{"compound": "B4N3P", "space_group": "Cm", "system": "(010) face, 4.1 Å thick film", "method": "PET-OMat-S (machine-learned potential)", "surface energy per unit area [J/m^2]": 1.49}
{"compound": "L12 Pd3Au", "space_group": "Pm-3m", "system": "neutral Pd vacancy, 32-atom cell", "method": "PBE", "remark": "doubtful", "density of electronic states g(E) within roughly 0.4 eV on either side of the Fermi level [states/eV per atom]": 1.193}
{"compound": "CoIrGeSi", "system": "(100)-cut slab, ~14 Å thick, indexed on the ordered crystal's axes, outermost Ge replaced by Pd", "method": "PBE", "net magnetization [μB/atom]": 0.22}
{"compound": "NiAs-type CuSn", "system": "(11-20) face, 4.1 Å thick film", "method": "PBE", "remark": "doubtful: it includes the strain energy of another functional's geometry", "surface energy per unit area [J/m^2]": 0.74}
{"compound": "GaLiNa2As2", "space_group": "Cmce", "method": "MACE-MPA-0 (machine-learned potential)", "mean atomic volume [Å3/atom]": 21.3, "measured": "volume = 20.82 Å³/atom (diffraction)"}
{"compound": "corundum-type gallium sesquioxide", "method": "PBE", "mean atomic volume [Å3/atom]": 10.1, "measured": "Ga2O3 (C2/m): volume = 10.44 Å³/atom (273 K, diffraction)"}
{"compound": "NiCrTe2", "system": "(11-20)-cut slab, thickness t ≈ 8 Å", "method": "PBE", "lattice parameter a [Å]": 5.743, "lattice constant b [Å]": 6.956, "nearest-neighbor distance averaged over all atoms [Å]": 2.588, "thickness between the outermost atoms [Å]": 6.298}
{"compound": "Cd2SeTe", "space_group": "P3m1", "system": "(11-20) surface, 6.7 Å film", "method": "PBEsol", "computed band gap [eV]": 1.71}
{"compound": "spinel Rh2MgO4", "space_group": "Fd-3m", "system": "neutral missing magnesium atom (VMg), vs. pure elements, 28 atoms/cell", "method": "PET-OMat-S (machine-learned potential)", "defect formation enthalpy ΔHf [eV]": 4.33}
{"compound": "LaSbO4", "space_group": "Pbcn", "system": "(010) surface, 19.4 Å film", "method": "PBEsol", "surface energy per unit area [J/m^2]": 0.98}
{"compound": "wurtzite aluminum monophosphide", "system": "(10-10) face, 16.7 Å thick film", "method": "LAK", "computed band gap [eV]": 2.46, "measured": "bulk AlP (zincblende, F-43m): band gap = 2.45 eV (298 K, indirect)"}
{"compound": "Cd3Sc", "space_group": "P63/mmc", "system": "neutral cadmium interstitial (Cd(i)), Cd-rich limit, 24-atom supercell", "method": "LDA", "remark": "doubtful: it includes the strain energy of another functional's geometry", "defect formation enthalpy ΔHf [eV]": 1.42}
{"compound": "chalcopyrite Ga0.5Al0.5P", "system": "neutral phosphorus-on-gallium antisite defect (PGa), vs. pure elements, 32 atoms/cell", "method": "PBEsol", "defect formation enthalpy ΔHf [eV]": 2.48}
{"compound": "Bi4Te3S3", "system": "sheet", "method": "PBE", "electron affinity [eV]": 5.07}
{"compound": "rock-salt lithium chloride", "system": "(001) face, 7.7 Å thick film", "method": "PBE+D3", "electron affinity [eV]": 0.62}
{"compound": "ordered Mg0.75Cd0.25", "space_group": "P63/mmc", "system": "(0001) face, 10.1 Å thick film", "method": "PET-OMat-S (machine-learned potential)", "surface energy per unit area [J/m^2]": 0.52}